DFT results

According to DFT (PBEsol), HfCl4 (No. 141) has a formation energy of -1.78 eV/atom. In experiments on HfCl4 (P2/c), the formation enthalpy is -2.06 eV/atom (298 K).
At the HSE06 hybrid DFT level, Ta3Nb3Mo2WMn3 (Imm2) shows a formation energy of 0.28 eV/atom.
At the OFR2 level, Au2Ag5 (No. 12) (remark: doubtful: it includes the strain energy of another functional's geometry) shows a formation energy of -0.05 eV/atom.
At the DFT (PBEsol) level, gamma-TiAl (P4/mmm) shows a formation energy of -0.41 eV/atom. Experiment gives it a formation enthalpy of -72.7 kJ/mol.
At the DFT (PBEsol) level, Na2PbI4 (Cmmm) shows a formation energy of -1.17 eV/atom.
According to DFT (PBEsol), B2Al2N3As (No. 35) has a formation energy of -0.38 eV/atom.
At the DFT (PBEsol) level, NiTa2S2O4 (No. 8) (remark: doubtful) shows a formation energy of -1.72 eV/atom.
At the DFT (PBEsol) level, theta-Al2Cu (No. 140) shows a formation energy of -0.18 eV/atom. Measurements on it find a formation enthalpy of -40.2 kJ/mol (θ).
At the LAK level, ScCuOS (P4/nmm) (remark: doubtful: it includes the strain energy of another functional's geometry) shows a formation energy of -2.10 eV/atom.
At the DFT-LDA level, InGa4As4Bi (Imm2) shows a formation energy of -0.19 eV/atom.
At the HSE06 hybrid DFT level, SiSSe (No. 24) shows a formation energy of -0.59 eV/atom.
At the DFT-LDA level, K4Na2AsBi (P-6m2) shows a formation energy of -0.44 eV/atom.
According to HSE06 hybrid DFT, Ga4NAs2P (No. 156) has a formation energy of -0.24 eV/atom.
At the DFT-LDA level, IrInO4 (No. 14) (remark: doubtful: it includes the strain energy of another functional's geometry) shows a formation energy of -1.42 eV/atom.
According to r2SCAN meta-GGA, LuRh3B2 (No. 191) has a formation energy of -0.77 eV/atom.
At the DFT (PBEsol) level, Ra2LaRuO6 (No. 225) (remark: not the ground state) shows a formation energy of -2.40 eV/atom.
According to DFT (PBEsol), GaAl4As3Bi2 (No. 160) has a formation energy of -0.15 eV/atom.
According to PET-OMat-S (machine-learned potential), Ca2MgNi2 (No. 71) has a formation energy of -0.16 eV/atom.
At the PET-MAD-S 1.6 (machine-learned potential) level, Cs4SnPb3Sb4 (No. 156) shows a formation energy of -0.48 eV/atom.
According to SCAN+rVV10, HfZrAuZn (P4mm) (remark: doubtful: it includes the strain energy of another functional's geometry) has a formation energy of -0.49 eV/atom.
According to r²SCAN+D3(BJ)-ATM, NaBiSn2O6 (Imm2) has a formation energy of -1.74 eV/atom.
According to MACE-MPA-0+D3(BJ) (machine-learned potential), AuGaSTe (No. 9) has a formation energy of -0.29 eV/atom.
According to r²SCAN+SOC, V3PtN (No. 47) has a formation energy of -0.82 eV/atom.
At the HSE06+D3(BJ) level, ZrSn2S4Se2 (Cm) shows a formation energy of -0.92 eV/atom.
At the r2SCAN meta-GGA level, Ba6Se3TeS2 (C2/m) shows a formation energy of -2.34 eV/atom.
At the DFT (PBEsol) level, Mo4N3 (R-3m) shows a formation energy of -0.26 eV/atom.
At the HSE06 hybrid DFT level, SiSe (No. 36) (remark: doubtful: it includes the strain energy of another functional's geometry) shows a formation energy of -0.34 eV/atom.
According to HSE06+D3(BJ), ZrSe2I2 (No. 12) has a formation energy of -1.22 eV/atom.
At the HSE06 hybrid DFT level, TaPtS3Se (No. 156) (remark: doubtful: it includes the strain energy of another functional's geometry) shows a formation energy of -0.72 eV/atom.
According to SevenNet-0 (machine-learned potential), CuAu2AgIn (No. 156) has a formation energy of -0.03 eV/atom.
At the r2SCAN meta-GGA level, SrMgAg2AlIn (No. 12) shows a formation energy of -0.28 eV/atom.
According to PBEsol+SOC, B5N3As2 (Imm2) has a formation energy of -0.29 eV/atom.